Computed values

Experimentally, FeAsS (P21/c) has a band gap of 0.78 eV. When FeAsS (P21/c) is calculated with r²SCAN+rVV10, the computed smallest direct gap is 1.023 eV.
Experiment gives CsFe2Se3 (Cmcm) a = 9.843 Å (300 K, neutron powder diffraction, on the paper's own axes). We ran DFT (PBE) on CsFe$_2$Se$_3$ (Cmcm) (remark: not the ground state) and found that its a-axis lattice constant is 10.01 Å, its c-axis length is 5.463 Å and its ρ$_{calc}$ is 4.629 g/cm³.
We ran PBE0@PBE on NaLiSe (F-43m) and found that its computed energy gap is 4.04 eV.
When unstrained W (Im-3m) is measured, the volume is 15.85 Å³/atom (298 K, diffraction). We ran GFN1-xTB (tight binding) on bcc tungsten ((110) in-plane biaxial strain of +0.75%) and found that its cell volume per atom is 17.3 Å^3/atom.
We ran DFT (PBE) on HfMoO$_5$ (Pm) and found that its distance from hafnium to the closest atom in its first coordination shell is 1.975 Å and its maximum first-shell bond length around hafnium is 2.406 Å.
Measurements on MnSe0.5Te0.5 (alloy, P63mc) find a band gap of 2.7 eV (film, UV-visible optical transmission). When ordered MnSe$_{0.5}$Te$_{0.5}$ (P3m1) is calculated with LAK (remark: not the ground state), the computed energy gap is 0.93 eV.
We ran DFT (PBEsol) on an ultrathin sheet of BN (boron nitride) (-1% equibiaxial in-plane strain) and found that its strain energy is 6.423 meV/atom and its avg. in-plane σ$_{2D}$ (tension > 0) is -3.778 N/m.
We ran DFT (r2SCAN) on CeOTe (F-43m) and found that its hole eff. mass (directional harmonic avg.) is 1.280 m_0.
We ran DFT (PBEsol) on TiNbN2 (P4/mmm) (remark: doubtful) and found that its average electron speed at the Fermi level is 7.692 10⁵ m/s.
We ran vdW-DF-C09 on calcite-type VBO3 (R-3c) (spins alternating (0001) planes) (remark: doubtful: the gap is so narrow that the bands may be crossed or inverted) and found that its computed energy gap is 0.08 eV.
When BaHgFeAs$_2$ (F222) is calculated with RPBE, the maximum site-projected spin moment is 3.074 Bohr magnetons.
When CoNi4Cu5 (P-6m2) is calculated with DFT (PBEsol) (remark: doubtful), the cell volume per atom is 10.8 Å^3/atom.
We ran SevenNet-l3i5 (machine-learned potential) on Au$_5$CuSn$_6$ (P-3m1) ((0001) in-plane biaxial strain of +0.8%) and found that its cell volume per atom is 23.2 Å^3/atom.
We ran PBE+D3(BJ) on BaAl$_4$ (I4/mmm) (at p = 1 GPa) and found that its computed energy gap is 0.00 eV.
We ran DFT (PBE) on ordered Hf$_{0.5}$Ti$_{0.5}$O$_2$ (I-4m2) and found that its lowest Γ-point phonon frequency excluding acoustic modes (imaginary reported as negative) is -135.1 cm⁻¹.
When ZrTi7N8 (P2/m) is calculated with AM05, the DOS within ~0.4 eV of E$_F$ is 0.390 states/eV per atom.
We ran DFT (r2SCAN) on SiC (silicon carbide) (P6$_3$/mmc) (remark: doubtful: it includes the strain energy of another functional's geometry) and found that its E − E(P63mc) is 863.3 meV/atom.
When GaBAsSb (P3m1) is calculated with AM05 (remark: without LO-TO splitting), the highest optical phonon frequency at Γ is 709 cm⁻¹.
When Na$_3$LiCl$_3$I (R3m) ((0001) in-plane biaxial strain of -1%) is calculated with DFT (LDA), the computed energy gap is 2.65 eV.
When Cs$_2$Ge$_2$Cl$_3$Br$_3$ (P-4m2) (at p = 0.5 GPa) is calculated with hybrid DFT (HSE06), the computed smallest direct gap is 1.281 eV.
We ran WC on Rb4Au7Sn2 (R-3m) (+2.25% biaxial strain in the (11-20) plane, other dimensions held) and found that its DOS within ~0.4 eV of E$_F$ is 0.237 states/eV per atom, its strain energy is 8.507 meV/atom and its avg. in-plane stress (+ = tension) is 1.865 GPa.
When In$_4$Te$_2$SeS (Cm) ((100) in-plane biaxial strain of -2.25%) is calculated with HSE06@PBE, the computed energy gap is 0.75 eV.
We ran GFN1-xTB (tight binding) on GeSi5 (P3m1) (+2.25% biaxial strain in the (0001) plane) and found that its lowest Γ-point phonon frequency excluding acoustic modes (imaginary reported as negative) is 73.70 cm⁻¹.
We ran DFT (PBEsol) on Mn$_3$Sn (P6$_3$/mmc) (moments aligned ferromagnetically) and found that its total magnetic moment per atom is 1.28 μB/atom.